First-principles data

DFT-HSE06 gives FeIr2Rh [I-4m2] a volume per atom of 13.6 Å³/atom. PET-OMat-S (machine-learned potential) predicts that Tl3VSe2S2 [Fmm2] has a volume per atom of 29.7 Å³/atom. rVV10 predicts that S5SeSn4 [Pm, No. 6] has a volume per atom of 24.6 Å³/atom. rev-vdW-DF2 gives Al3RuSn2Ti3 [P-62m, No. 189] a volume per atom of 17.8 Å³/atom. DFT-r2SCAN gives Li2O3Pt [C2/m, No. 12] (+2.25% uniaxial strain parallel to [100]) a volume per atom of 9.4 Å³/atom. DFT-HSE06 predicts that Ru3Pt2Ni [P4/mmm] has a volume per atom of 13.4 Å³/atom. DFT-PBEsol predicts that N2W [P-6m2, No. 187] (+2.4% isotropic strain within the (10-10) plane) has a volume per atom of 9.7 Å³/atom. Experiment gives unstrained N2W (R-3m) a volume of 13.18 Å³/atom (diffraction). DFT-r2SCAN gives Co4P4S3Se [R3, No. 146] (-1.2% isotropic strain within the (10-10) plane) a volume per atom of 13.3 Å³/atom. DFT-r2SCAN gives Ga2Se4Zn [P-42m, No. 111] a volume per atom of 24.0 Å³/atom. MACE-MPA-0 (machine-learned potential) predicts that CsScSeTe [R3m, No. 160] has a volume per atom of 33.2 Å³/atom. mBEEF predicts that BrCaPSr [R3m, No. 160] has a volume per atom of 30.3 Å³/atom. DFT-PBEsol predicts that MnW3 [Fm-3m, No. 225] has a volume per atom of 14.5 Å³/atom.